When Ga2Al2SeS3 in P3m1, #156 is calculated with hybrid DFT (HSE06), the theoretical E_g (direct) is 3.03 eV.

We ran hybrid DFT (HSE06) on diarsenic pentoxide (As2O5) in I213, #199 and found that its theoretical E_g (direct) is 4.71 eV, its theoretical density is 2.51 g/cm3 and its formation energy ΔE_cp relative to the most competing phases is 173 meV/atom. In experiments on As2O5 (amorphous), the density is 4.32 g/cm³ (298 K).

We ran HSEsol on K3SbTe3 in P213, #198 and found that its theoretical E_g (direct) is 2.43 eV, its theoretical band gap with SOC is 2.22 eV, its theoretical density is 3.75 g/cm3 and its formation energy ΔE_cp relative to the most competing phases is -54 meV/atom.

We ran hybrid DFT (HSE06) on cubic double perovskite Cs2BiInBr6 and found that its theoretical E_g (direct) is 0.78 eV.

When Ba2BeBiN in Cmcm is calculated with hybrid DFT (HSE06), the theoretical E_g (direct) is 0.66 eV.

We ran hybrid DFT (HSE06) on cadmium titanium oxide (CdTiO3) in Pmc21, #26 and found that its theoretical E_g (direct) is 3.97 eV. Measurements on CdTiO3 (Pnma) find a band gap of 2.8 eV (powder, diffuse reflectance).

When Li2Zn2W3O12 in P1, #1 is calculated with hybrid DFT (HSE06), the theoretical E_g (direct) is 5.27 eV.

We ran r2SCAN+U on MgMoO3(SeO3) in P21 and found that its theoretical E_g (direct) is 0.88 eV.

We ran r2SCAN+U on Bi2MnCrO6 in P1 and found that its theoretical E_g (direct) is 0.88 eV.

When Cs7SbTe in F-43m, #216 is calculated with hybrid DFT (HSE06), the theoretical E_g (direct) is 0.28 eV.

We ran hybrid DFT (HSE06) on ThPtPb in F-43m, #216 and found that its theoretical E_g (direct) is 0.51 eV.

We ran hybrid DFT (HSE06) on Na2NiS2 in Cmc21, #36 and found that its theoretical E_g (direct) is 2.92 eV.

We ran r2SCAN+rVV10 on SrCuSeF in P4/nmm and found that its theoretical E_g (direct) is 1.80 eV. Measurements on SrCuSeF (P4/nmm) find an optical gap of 2.8 eV (at an unstated temperature, by optical transmission, on a film).

We ran hybrid DFT (HSE06) on Y2GeTe4 in R-3m, #166 and found that its theoretical E_g (direct) is 1.65 eV.

When ZnCr2O2Cl4 in C2/m, #12 is calculated with r2SCAN+rVV10, the theoretical E_g (direct) is 1.71 eV.

We ran hybrid DFT (HSE06) on half-Heusler lithium zinc arsenide and found that its theoretical E_g (direct) is 1.60 eV. In experiments on it, the band gap is 1.51 eV (300 K, optical absorption edge).

We ran DFT (r2SCAN) on LiClO4·H2O in C2/c, #15 and found that its theoretical E_g (direct) is 6.73 eV.

When MgSnP2 in Pna21, #33 is calculated with hybrid DFT (HSE06), the theoretical E_g (direct) is 2.18 eV.

When GeSbO3Br in R3m, #160 is calculated with hybrid DFT (HSE06), the theoretical E_g (direct) is 5.41 eV.

We ran DFT (r2SCAN) on LiHfZrN3 in R-3m and found that its theoretical E_g (direct) is 2.36 eV.

We ran HSEsol on TlBaPO4 in Pnma and found that its theoretical E_g (direct) is 4.19 eV, its theoretical band gap with SOC is 3.80 eV, its theoretical density is 6.26 g/cm3 and its formation energy ΔE_cp relative to the most competing phases is 38 meV/atom.

We ran hybrid DFT (HSE06) on SrCaMg2Si2 in Pmn21, #31 and found that its theoretical E_g (direct) is 0.33 eV.

We ran optB86b-vdW on PaSe2Cl in P21/m, #11 and found that its theoretical E_g (direct) is 0.38 eV.

We ran DFT-PBE on BaCuVS4 in I-4, #82 and found that its theoretical E_g (direct) is 1.39 eV.